{"formula": "double perovskite strontium aluminum niobate", "case": "+1.2% uniaxial strain along [111]", "xc": "HLE17", "calculated direct band gap [eV]": 3.241}
{"formula": "C12H4I4Te2S4", "sg": "P-1", "xc": "HISS", "calculated direct band gap [eV]": 1.696}
{"formula": "orthorhombic ordered GaSb0.5P0.5", "sg": "Pmc2_1", "case": "on the lattice of Ga2AsP", "xc": "r2SCAN", "calculated direct band gap [eV]": 0.585}
{"formula": "orthorhombic molybdenum hexafluoride", "xc": "r²SCAN+D3(BJ)", "calculated direct band gap [eV]": 4.423}
{"formula": "CsHg2InTe4", "sg": "I222", "xc": "TM", "calculated direct band gap [eV]": 1.403}
{"formula": "tetragonal TiGeO4", "sg": "I-4", "case": "+1.5% biaxial strain in the (001) plane", "xc": "PBEsol", "calculated direct band gap [eV]": 4.440}
{"formula": "monoclinic C14H8S2", "sg": "P2_1/c", "case": "on the lattice of C14H8Se2", "xc": "PBEsol+D3(BJ)", "calculated direct band gap [eV]": 2.636, "expt.": "unstrained C14H8S2 (P21/c): optical gap 3.25 eV (powder, absorption edge in diffuse reflectance)"}
{"formula": "Zn7HgSe7Te", "sg": "P3m1", "xc": "revPBE0", "calculated direct band gap [eV]": 1.869}
{"formula": "cubic perovskite sodium niobium oxide", "xc": "HSE06", "calculated direct band gap [eV]": 3.852, "expt.": "NaNbO3 (Pbcm): smallest direct gap 4.45 eV (295 K, spectroscopic ellipsometry)"}
{"formula": "monoclinic ZrHf2Sr2O8", "sg": "C2/m", "case": "on the lattice of Ba2Hf2ZrO8", "xc": "TASK", "calculated direct band gap [eV]": 5.579}
{"formula": "triclinic C18H14O2S2", "sg": "P-1", "case": "at 4 GPa", "xc": "HSE06+D3(BJ)", "calculated direct band gap [eV]": 1.601, "directionally averaged hole effective mass (harmonic mean) [m₀]": 1.337}
{"formula": "orthorhombic AgCuC4N6", "sg": "Amm2", "xc": "r²SCAN0", "calculated direct band gap [eV]": 4.730}
{"formula": "trigonal ordered Cd0.75Zn0.25S0.75Te0.25", "sg": "P3m1", "case": "-1% uniaxial strain along [11-20]", "xc": "HSE06", "calculated direct band gap [eV]": 0.579}
{"formula": "monoclinic ScYN2", "sg": "C2/m", "case": "-4.5% uniaxial strain along [010]", "xc": "LAK", "calculated direct band gap [eV]": 0.951}
{"formula": "tetragonal CaCu2GeSe4", "sg": "I-42m", "xc": "LDA", "calculated direct band gap [eV]": 0.570}
{"formula": "monoclinic silyl fluoride", "sg": "P2_1/c", "case": "+2.25% shear strain between [001] and [010]", "xc": "r²SCAN+D4", "remark": "doubtful: the differences between the cells may be largely numerical noise or rounding", "calculated direct band gap [eV]": 6.654}
{"formula": "triclinic C8H5ClN4", "sg": "P-1", "xc": "DSH+SOC", "calculated direct band gap [eV]": 5.410}
{"formula": "hexagonal Na3Ba3Sb2Bi", "sg": "P-62m", "xc": "DD-r²SCANH", "calculated direct band gap [eV]": 1.496}
{"formula": "cubic ordered Mg0.5Zn0.5Co2S4", "sg": "F-43m", "case": "-2% biaxial strain in the (111) plane", "xc": "HSE06", "calculated direct band gap [eV]": 2.414, "E_strained − E_unstrained [meV/atom]": 9.627, "average in-plane stress (σxx + σyy)/2 (tensile > 0) [GPa]": -4.740}
{"formula": "hexagonal CdBrI", "sg": "P6_3mc", "case": "at 4 GPa", "xc": "LDA (VWN)", "calculated direct band gap [eV]": 1.839}
{"formula": "orthorhombic NbLa3O7", "sg": "Pnma", "case": "+1.2% biaxial strain in the (100) plane", "xc": "evGW0@r²SCAN", "calculated direct band gap [eV]": 5.111}
{"formula": "orthorhombic HRhS2", "sg": "Pmn2_1", "case": "-1.6% biaxial strain in the (010) plane", "xc": "r²SCAN+rVV10", "calculated direct band gap [eV]": 0.707}
{"formula": "monoclinic C14H10", "sg": "P2_1", "case": "at 2 GPa", "xc": "HSE06+D3", "calculated direct band gap [eV]": 3.485}
{"formula": "CTe2", "sg": "Cmce", "xc": "HSE06+D3(BJ)", "calculated direct band gap [eV]": 1.361}